DFT results

HSE06 run on BrCsO4 (#141) finished: calculated band gap Eg = 5.83 eV
HSE06 run on ordered MgSe0.25Te0.75 (#160), -1.6% isotropic strain within the (0001) plane finished: calculated band gap Eg = 2.78 eV
r²SCAN run on La2OY2 (#123) finished: calculated band gap Eg = 0.00 eV
optB88-vdW run on NOV (#109) finished: calculated band gap Eg = 0.35 eV
DD-RSH-CAM run on Cd2S3Se3Zn4 (#156), -0.5% isotropic strain within the (10-10) plane finished: calculated band gap Eg = 2.23 eV
HSE06 run on AgSc5Se8 (#216) finished: calculated band gap Eg = 2.14 eV
r²SCAN run on gallium monoxide (GaO) (#186) finished: calculated band gap Eg = 0.00 eV
DSH run on ordered NiZr0.5Ti0.5O3 (#146) finished: calculated band gap Eg = 5.53 eV
HSE06 run on AgAl3Ge2Mg3 (#189) finished: calculated band gap Eg = 0.00 eV
HSE03 run on Pb3Se6Sn2 (#5), at the lattice parameters of Sn2Ge3Se6 finished: calculated band gap Eg = 0.00 eV
r²SCAN-L run on RbS2Y (#194), +1.5% isotropic strain within the (10-10) plane finished: calculated band gap Eg = 2.55 eV; vs measured: RbS2Y (R-3m): band gap 4.04 eV (doped, band edge in photoluminescence excitation)
TM run on AlAsGa2Sb2 (#156) (remark: doubtful: the cell isn't fully relaxed) finished: calculated band gap Eg = 0.00 eV
HSE06+D3(BJ) run on boron monoselenide (BSe) (#166) finished: calculated band gap Eg = 2.67 eV
r²SCAN+D4 run on ordered Cd0.75Hg0.25Te (#160) finished: calculated band gap Eg = 0.53 eV; vs measured: Cd0.75Hg0.25Te (alloy, F-43m): optical gap 1.15 eV (film, electrodeposited as x = 0.72, annealed at 300 C with Hg loss, optical absorption)
HISS run on CN3NbTi3 (#99) finished: calculated band gap Eg = 0.00 eV
HSE06 run on ordered IrGa0.5Al0.5 (#123) finished: calculated band gap Eg = 0.00 eV
LDA run on O8PbSi2Sn (#65), at the lattice parameters of SnGeSi2O8 finished: calculated band gap Eg = 2.49 eV
DD-r²SCANH run on RbLi2InBr5Cl (P1), at 4 GPa finished: calculated band gap Eg = 5.90 eV
PBE0 run on BeCuInSe3 (#8) finished: calculated band gap Eg = 2.07 eV
HISS run on ZrTiNi2Ge4 (P4mm), at 10 GPa finished: calculated band gap Eg = 0.00 eV
WC run on stannite-type Cu2GeTe4Zn finished: calculated band gap Eg = 0.00 eV
TM run on MgNiP (#187) finished: calculated band gap Eg = 0.00 eV
rVV10 run on bismuth telluride (Bi2Te3) (#8) finished: calculated band gap Eg = 0.18 eV; vs measured: Bi2Te3 (R-3m): band gap 0.15 eV (0 K)
LDA run on 33R-silicon carbide finished: calculated band gap Eg = 2.02 eV; vs measured: band gap 3.0 eV (33R)
r²SCAN run on nickel monoboride (NiB) (#63), -1.5% [010] uniaxial strain finished: calculated band gap Eg = 0.00 eV; vs measured: unstrained NiB (Cmcm): band gap 0 eV (metallic, no gap)
HISS run on ordered Sn0.5Si0.5O2 (#47) finished: calculated band gap Eg = 5.38 eV
HSE12s+SOC run on ordered In0.6Al0.4As0.6Sb0.4 (#160), +1.5% isotropic strain within the (10-10) plane finished: calculated band gap Eg = 0.00 eV
HSE06 run on Ge2Si3Sn (#119), -2.4% [001] uniaxial strain finished: calculated band gap Eg = 0.65 eV
HSE06 run on Hf3MgP4 (#221) finished: calculated band gap Eg = 0.00 eV
r²SCAN run on zinc tin phosphide (ZnSnP2) (#115), +1% isotropic strain within the (001) plane finished: calculated band gap Eg = 0.84 eV; vs measured: unstrained ZnSnP2 (chalcopyrite, I-42d): band gap 1.45 eV
HISS run on AlCu (#221), +2.4% isotropic strain within the (001) plane finished: calculated band gap Eg = 0.00 eV; vs measured: unstrained AlCu (C2/m): band gap 0 eV (metallic, no gap)
r²SCAN0+SOC run on ordered Ga0.8Al0.2Sb0.6As0.4 (#44) finished: calculated band gap Eg = 1.54 eV